| compound | space group | system | lab value | functional | remark | result |
|---|---|---|---|---|---|---|
| CdO | Fm-3m | +1.5% uniaxial strain along [001] | - | DFT (PBEsol) | - | lowest optical phonon at the zone centre (negative if imaginary) 216.8 cm⁻¹ |
| PdSi | F-43m | - | PdSi (Pnma): volume = 14.65 Å³/atom (diffraction) | HISS | - | volume 19.6 Å³ per atom |
| C18H14O2Se2 | P-1 | - | - | HSE06+D3(BJ) | - | calculated band gap 1.14 eV |
| TiNb | Pmmn | - | - | r2SCAN meta-GGA | - | density of states within about 0.2 eV of the Fermi level 1.633 states/eV per atom |
| LaCuSb | P63/mmc | - | - | r2SCAN meta-GGA | - | lattice constant a 4.494 Å; lattice constant c 17.05 Å; density 7.221 g/cm³; mean distance to the nearest neighbour 2.848 Å |
| Fe2Pt7 | Fmmm | - | - | DFT-LDA | - | magnetic moment 0.86 μB per atom |
| In4Te2SeS | R3m | +2.25% biaxial strain in the (0001) plane | - | rVV10 | - | volume 33.5 Å³ per atom |
| Fe5Mn3 | I4/mmm | - | - | HSE12 | doubtful: it relaxed to a cell whose proportions differ from the given one's by over 8% | magnetic moment 3.51 μB per atom |
| TiW2TaCo8 | P3m1 | - | - | MACE-MPA-0 (machine-learned potential) | without LO-TO splitting | highest zone-center phonon 336 cm⁻¹ |
| Cu3AgCd2Si2Te8 | C2 | - | - | WC | doubtful: it includes the strain energy of another functional's geometry | formation energy -0.12 eV per atom |
| rock-salt HgSe | Fm-3m | - | - | HSE12s | - | density of states within about 0.2 eV of the Fermi level 0.389 states/eV per atom; mean Fermi velocity 6.517 10⁵ m/s |
| TiSn3S5Te3 | P3m1 | - | - | r2SCAN+D3(BJ) | - | formation energy -0.56 eV per atom |